Simulation summary

| formula | symmetry | case | theory | result | observed |
|---|---|---|---|---|---|
| orthorhombic BaInP | Pnma | - | GAM | DOS within ~0.4 eV of EF 0.183 states/eV per atom | - |
| trigonal MgZrPd | P31m | Pd_Mg (q = 0), 27 atoms/cell | r2SCAN+SOC | DOS within ~0.4 eV of EF 0.773 states/eV per atom | - |
| monoclinic Mg₄Al₇Ge | C2 | closely spaced impurity pair | HISS | DOS within ~0.4 eV of EF 0.364 states/eV per atom | - |
| LaNi6Ge4 | P-6m2 | - | M06-SX | DOS within ~0.4 eV of EF 0.359 states/eV per atom | - |
| CaRh2Ge2 | I4/mmm | Na substituting for Ca, 1 in 5 | vdW-DF2 | DOS within ~0.4 eV of EF 0.409 states/eV per atom | - |
| Mn3SnGe2 | P6/mmm | Cd substituting for Sn, 1 in 6 | GGA-PBEsol | DOS within ~0.4 eV of EF 0.704 states/eV per atom; DOS spin polarization near EF -9.71 %; net μ_spin per cell 35.12 μB; largest atomic spin magnetic moment 2.095 μB | - |
| CsCl-type FeAl | - | - | AM05+SOC | DOS within ~0.4 eV of EF 1.189 states/eV per atom; largest atomic spin magnetic moment 0.698 μB; largest orbital moment magnitude on any atom 0.043 μB | ordered moment = 0 μB (for Fe) |
| cubic MgFeRhPt | F4̄3m | Zn_Rh, sublattice concentration 1/8 | r²SCAN | DOS within ~0.4 eV of EF 0.622 states/eV per atom; DOS spin polarization near EF -54.03 %; net μ_spin per cell 34.41 μB; largest atomic spin magnetic moment 3.514 μB | - |
| monoclinic VSn₃S₆Se₂ | P2/m | Pb_Sn (site 2 of 3), sublattice concentration 1/6 | r2SCAN+D3(BJ) | DOS within ~0.4 eV of EF 0.321 states/eV per atom; DOS spin polarization near EF 46.76 %; net μ_spin per cell 1.796 μB; largest atomic spin magnetic moment 1.126 μB | - |
| orthorhombic SrCaAg₂ | Pmma | - | DFT-LDA | DOS within ~0.4 eV of EF 0.555 states/eV per atom | - |
| monoclinic Sn₅Ge₂Si₅ | Pm | - | HSE | DOS within ~0.4 eV of EF 0.056 states/eV per atom | - |
| Ca6MoO8 | Fm-3m | - | optB86b-vdW | DOS within ~0.4 eV of EF 0.257 states/eV per atom; DOS spin polarization near EF 97.20 %; largest atomic spin magnetic moment 1.531 μB | - |
| anti-ReO3-type Na₃N | - | - | optB88-vdW | DOS within ~0.4 eV of EF 0.649 states/eV per atom | - |
| β-Nb₂C | - | Si_Nb, sublattice concentration 1/18 | HSE | DOS within ~0.4 eV of EF 0.324 states/eV per atom | - |
| trigonal Mg₃Y₃Pt₂Al | P31m | V_Pt (q = 0), 54 atoms/cell | HSE | DOS within ~0.4 eV of EF 0.585 states/eV per atom | - |
| U2Co3Ge | P63/mmc | - | r²SCAN | DOS within ~0.4 eV of EF 0.979 states/eV per atom; DOS spin polarization near EF 23.75 %; largest atomic spin magnetic moment 1.303 μB | - |
| CoCu3Al4 | P4/mmm | Hg substituting for Al (next to 6 Al and 8 Cu), 1 in 16 | GGA-PBEsol | DOS within ~0.4 eV of EF 0.289 states/eV per atom; DOS spin polarization near EF -6.83 %; net μ_spin per cell 1.786 μB; largest atomic spin magnetic moment 0.485 μB | - |
| Zr2Nb3Fe | R-3m | Mo substituting for Fe, 1 in 4 | r2SCAN+rVV10 | DOS within ~0.4 eV of EF 0.933 states/eV per atom | - |
| orthorhombic YTa₂N₄ | Cmcm | - | BLYP | DOS within ~0.4 eV of EF 0.166 states/eV per atom | - |
| tetragonal YC2 | I4/mmm | Cl substituting for C, 1 in 16 | r2SCAN+SOC | DOS within ~0.4 eV of EF 0.240 states/eV per atom | - |
| Sc2TiN3 | I4/mmm | B substituting for N (next to 5 Sc and 1 Ti), 1 in 15 | r²SCAN | DOS within ~0.4 eV of EF 0.172 states/eV per atom | - |
| Mo5Al3 | C2/c | Ti substituting for Mo (14-fold site), 1 in 20 | HSE | DOS within ~0.4 eV of EF 0.385 states/eV per atom | - |
| rhombohedral Fe₃GaAl | R3̄m | Cd_Al, Cd doping level: 16.7% | GGA-PBEsol | DOS within ~0.4 eV of EF 0.794 states/eV per atom; DOS spin polarization near EF -25.90 %; net μ_spin per cell 32.74 μB; largest atomic spin magnetic moment 1.923 μB | - |
| trigonal Ta₃CrAl₂C₂ | P3m1 | - | HISS | DOS within ~0.4 eV of EF 0.246 states/eV per atom | - |
| hexagonal Y₅As₃ | P6₃/mcm | Sr_Y (15-fold site), sublattice concentration 1/20 | SG4 | DOS within ~0.4 eV of EF 0.744 states/eV per atom | - |
| Cu3Au-type Ni₃Sn | - | vanadium incorporated on the Ni sublattice, sublattice concentration 1/24 | r2SCAN+rVV10 | DOS within ~0.4 eV of EF 0.648 states/eV per atom; DOS spin polarization near EF -1.92 %; net μ_spin per cell 3.395 μB; largest atomic spin magnetic moment 1.554 μB | - |
| triclinic AgAuS₂ | P1̄ | - | GGA-PBEsol | DOS within ~0.4 eV of EF 0.168 states/eV per atom | - |
| Nb2Mo2CN3 | P3m1 | - | GGA-PBEsol | DOS within ~0.4 eV of EF 0.413 states/eV per atom | - |
| orthorhombic Zr₄InN₂ | Cmcm | Ga_In, sublattice concentration 1/4 | HISS | DOS within ~0.4 eV of EF 0.293 states/eV per atom | - |
| cubic BaIrP | P2₁3 | C_P, sublattice concentration 1/16 | GGA-PBEsol | DOS within ~0.4 eV of EF 0.350 states/eV per atom | - |
| SrPd2InSi | P4/nmm | neutral Pd interstitial, 30-atom cell | HISS | DOS within ~0.4 eV of EF 0.394 states/eV per atom | - |
| L12 AgCu3 | Pm-3m | - | OFR2 | DOS within ~0.4 eV of EF 0.309 states/eV per atom | - |